First-principles data

[MACE-MPA-0 (machine-learned potential)] Nb2Si3C5 (space group I-4m2): formation energy = -0.07 eV/atom
[MACE-MPA-0 (machine-learned potential)] Fe3Si (triiron silicide) (space group Fm-3m): shear modulus (Hill average) = 86.82 GPa, Young's modulus (Hill average) = 227.1 GPa, elastic constant C11 = 268.2 GPa, elastic constant C12 = 161.3 GPa, elastic constant C44 = 120.2 GPa, Poisson's ratio (Hill average) = 0.308 [experimental value: shear modulus = 88 GPa (experimental value quoted from Rausch and Kayser), Young's modulus = 200 GPa (polycrystal, 293 K, flexural resonance), C11 = 232 GPa (single crystal, 293 K, ultrasonic), C12 = 156 GPa (single crystal, 293 K, ultrasonic), C44 = 135 GPa (single crystal, 293 K, ultrasonic)]
[MS1] Mg4LaAl3 (space group P4/mmm): density of states within about 0.2 eV of the Fermi level = 0.372 states/eV per atom
[LDA] Mn2Ga5 (space group P4/mbm), under 6 GPa pressure: magnetic moment = 0.51 μB/atom [experimental value: Mn2Ga5 (P4/mbm) at ambient pressure: saturation moment per atom = 0.3871 μB (magnetisation measurement)]
[mTASK] Al (aluminum), +3.38% shear deformation between [001] and [110]: density of states within about 0.2 eV of the Fermi level = 0.286 states/eV per atom, mean Fermi velocity = 17.02 10⁵ m/s
[rigid-ion Morse (force field)] ilmenite-type zinc metatitanate (space group R-3), +3% (0001) biaxial strain: energy relative to the unstrained cell = 22.82 meV/atom, mean in-plane stress, positive in tension = 11.26 GPa
[r2SCAN] Ta2MoCo6Al3 (space group P4/mmm): density of states within about 0.4 eV of the Fermi level = 0.588 states/eV per atom
[HSE06] alpha-TeO2 (space group P41212), +3% biaxial strain in the (001) plane: lattice constant a = 5.008 Å, lattice constant c = 7.635 Å, density = 5.536 g/cm³, longest distance from O to its first shell of neighbours = 2.133 Å, strain normal to the (001) plane = -0.555 % [experimental value: unstrained TeO2 (P43212): a = 4.811, c = 7.613 Å (powder X-ray diffraction); unstrained TeO2 (paratellurite, P41212): density = 6 g/cm³ (293 K)]